DFT results

According to WC, ZnMg3S4 (zinc magnesium sulfide) (P-43m) has a Poisson's ratio (Hill) of 0.257, a polycrystalline longitudinal elastic wave velocity vl of 4.607 km s⁻¹, a shear sound speed (polycrystalline) of 2.634 km s⁻¹ and a Debye temperature from elastic constants of 296.8 K. According to r²SCAN, the Ti-Fe-Cd compound TiFe2Cd (P4/mmm) (remark: doubtful: it relaxed to a cell whose proportions differ from the given one's by over 8%) has a Poisson's ratio (Hill) of 0.324, a polycrystalline longitudinal elastic wave velocity vl of 4.744 km s⁻¹, a shear sound speed (polycrystalline) of 2.419 km s⁻¹ and a Debye temperature from elastic constants of 326.5 K. According to r²SCAN, ReSTe (F-43m) has a Poisson's ratio (Hill) of 0.248, a polycrystalline longitudinal elastic wave velocity vl of 4.056 km s⁻¹, a shear sound speed (polycrystalline) of 2.348 km s⁻¹ and a Debye temperature from elastic constants of 278.1 K. According to HSE06, Cs2KMoF6 (cesium potassium molybdenum fluoride) (Fm-3m) has a Poisson's ratio (Hill) of 0.292, a polycrystalline longitudinal elastic wave velocity vl of 3.632 km s⁻¹, a shear sound speed (polycrystalline) of 1.970 km s⁻¹ and a Debye temperature from elastic constants of 241.2 K. According to r²SCAN, cubic HfO2 (Fm-3m) has a Poisson's ratio (Hill) of 0.303, a polycrystalline longitudinal elastic wave velocity vl of 6.345 km s⁻¹, a shear sound speed (polycrystalline) of 3.373 km s⁻¹ and a Debye temperature from elastic constants of 507.8 K. Measurements on HfO2 (P21/c) find a Debye temperature of 484 K (polycrystal, from elastic constants, from sonic-resonance elastic moduli). Measurements on HfO2 (phase not stated) find a Poisson's ratio of 0.25 (bulk value). At the SG4 level, cubic perovskite KOsO3 shows a Poisson's ratio (Hill) of 0.281, a polycrystalline longitudinal elastic wave velocity vl of 6.799 km s⁻¹, a shear sound speed (polycrystalline) of 3.754 km s⁻¹ and a Debye temperature from elastic constants of 547.8 K. According to HSE06, BeCu3Te4 (beryllium copper telluride) (P-43m) has a Poisson's ratio (Hill) of 0.404, a polycrystalline longitudinal elastic wave velocity vl of 3.479 km s⁻¹, a shear sound speed (polycrystalline) of 1.399 km s⁻¹ and a Debye temperature from elastic constants of 162.7 K. At the r²SCAN level, vacancy-ordered double perovskite Rb2SnCl6 (Fm-3m) shows a Poisson's ratio (Hill) of 0.265, a polycrystalline longitudinal elastic wave velocity vl of 2.875 km s⁻¹, a shear sound speed (polycrystalline) of 1.625 km s⁻¹ and a Debye temperature from elastic constants of 175.0 K.